| Formula | Space group | Case | Functional | Remark | Result | experiment |
|---|---|---|---|---|---|---|
| Se | C2/m | - | PBE+D4 | doubtful: the k-mesh, or the interpolation on it, may be too coarse | N(E) within ~0.2 eV of EF 0.152 states/eV per atom; average Fermi velocity 5.676 10⁵ m/s | - |
| TaCu | R-3m | - | r2SCAN | - | N(E) within ~0.2 eV of EF 0.715 states/eV per atom | - |
| Hf2ZrTaN4 | Cmmm | - | PBEsol | - | ρ_calc 12.67 g/cc; ⟨dNN⟩ 2.221 Å; unit-cell parameter a 6.341 Å; b 8.959 Å; unit cell dimension c 3.163 Å; ⟨d⟩ from the Ta site to its 6 NNs 2.203 Å | - |
| SnSi3C2Ge2 | P3m1, no. 156 | - | PET-OMAD-S (machine-learned potential) | - | elastic stiffness coefficient c44 49.35 GPa | - |
| InZnH3 | Pm-3m | - | PBEsol | doubtful: the cell is unstable against strain in DFT | elastic stiffness coefficient c11 35.63 GPa; elastic stiffness coefficient c12 68.73 GPa; elastic stiffness coefficient c44 30.54 GPa | - |
| AgCu3O2 | R-3m | - | MACE-MPA-0+D3(BJ) (machine-learned potential) | - | softest optical mode frequency at q = 0 (negative if unstable) 46.19 1/cm | - |
| potassium chromium oxide (K2CrO4) | Cmcm, no. 63 | - | MACE-MPA-0 (machine-learned potential) | - | volume 19.0 Å3/atom | K2CrO4 (Pnma): volume 16.84 Å³/atom (diffraction) |
| GeWO5 | Pmma | - | PBE | doubtful | N(E) within ~0.4 eV of EF 0.160 states/eV per atom | - |
| titanium tin sulfide (TiSnS4) | Imma, no. 74 | uniaxial [010] strain of -1% | PBE | - | volume 22.3 Å3/atom | - |
| Al3PAs2 | P3m1 | - | revPBE | - | softest optical mode frequency at q = 0 (negative if unstable) 70.62 1/cm | - |
| intermetallic LaCr2Tl2Al8 | Cmcm, no. 63 | - | PBE | - | magnetic moment 0.34 μ_B/atom | - |
| SiGeN2O | P21 | +2% biaxial strain in the (100) plane | PBEsol | - | unit-cell parameter a 5.333 Å; b 5.087 Å; unit cell dimension c 5.498 Å; ρ_calc 3.621 g/cc; ⟨dNN⟩ 1.705 Å; smallest first-neighbour distance of nitrogen 1.742 Å | - |
| InAlO3 | R32 | -2.25% biaxial strain in the (11-20) plane | PBE | - | electron band mass 0.26 m0 | - |
| Y2Si2O7 | P21/m | +1% uniaxial strain along [100] | PBE | - | hole effective mass (harmonic mean over directions) 4.455 m0 | - |
| BiVC2 | R3m | - | PBE+D3(BJ) | doubtful: the gap is so narrow that the bands may be inverted | electron band mass 0.83 m0 | - |
| AlN | Fm-3m | - | PBE | - | relative energy vs. the wurtzite polymorph 161.5 meV atom⁻¹ | - |